Computed values

low quartz (SiO<sub>2</sub>) / HSE06 / calculated least direct gap: 8.08 eV; vs expt.: SiO2 (P42/mnm): optical gap = 8.75 eV (single crystal, 290 K, optical absorption threshold)